Computed values

GeSb₄Se₄ in P3̄m1 by r2SCAN+D4 -> atomic volume 27.5 Å3/atom
Pb₃(BO₃)₂ in P1̄ by r2SCAN+rVV10 -> atomic volume 14.3 Å3/atom
Ni₂Te₄I in C2 by r2SCAN+rVV10 -> atomic volume 26.1 Å3/atom
YPdSn₂ in Cmcm by r²SCAN -> atomic volume 22.7 Å3/atom
Y₆ZrO₁₂ in R3̄ by r²SCAN -> atomic volume 13.8 Å3/atom
Lu₇Ni₂Te₂ in Imm2 by r²SCAN -> atomic volume 24.3 Å3/atom; vs measured: volume = 24.54 Å³/atom (diffraction)
titanium disilicide in P6₄22 by r²SCAN -> atomic volume 14.0 Å3/atom; vs measured: TiSi2 (Fddd): volume = 14.14 Å³/atom (diffraction)
Ba2ZrO4 in Pbam by r²SCAN -> atomic volume 17.0 Å3/atom; vs measured: Ba2ZrO4 (I4/mmm): volume = 17.16 Å³/atom (diffraction)
Hf₂Mn in Fd3̄m by r²SCAN -> atomic volume 19.1 Å3/atom
CrW₇S₁₆ in P6̄m2 by HSE06+D3 -> atomic volume 16.7 Å3/atom
Ga₄Al₂O₉ in C2/m by r²SCAN -> atomic volume 10.1 Å3/atom
Y₃GaN in Pm3̄m by GGA-PBEsol -> atomic volume 20.7 Å3/atom
Y₄CoTe in Pnma by r2SCAN+rVV10 -> atomic volume 25.9 Å3/atom
Mg₇In₈MoF₄₀ in P1̄ by r²SCAN -> atomic volume 13.4 Å3/atom
La₃BiO₇ in Cmcm by r²SCAN -> atomic volume 15.7 Å3/atom
dithionitronium hexafluoroarsenate in C2/m by rev-vdW-DF2 -> atomic volume 16.0 Å3/atom
ditantalum silicide in Fddd by r²SCAN -> atomic volume 16.0 Å3/atom
La₃BiO₆ in C2/c by HSE -> atomic volume 19.1 Å3/atom
HgSnAs2 in P-4m2 by r2SCAN+rVV10 -> atomic volume 28.1 Å3/atom
Ni(C₂H₃N)₂Br₂·4H₂O in P2₁/c by r2SCAN+rVV10 -> atomic volume 11.2 Å3/atom; vs measured: volume = 11.73 Å³/atom (153 K, diffraction)
WC-type vanadium mononitride by GGA-PBEsol -> atomic volume 8.3 Å3/atom; vs measured: VN (Fm-3m): volume = 8.82 Å³/atom (293 K, diffraction)
ordered Bi₂Te₀.₅S₂.₅ in P2₁/m by r2SCAN+rVV10 -> atomic volume 26.8 Å3/atom
BaSn₃O₄ in P6̄2c by HSE -> atomic volume 19.5 Å3/atom
YMoO3 in Pnma by r2SCAN+rVV10 -> atomic volume 12.0 Å3/atom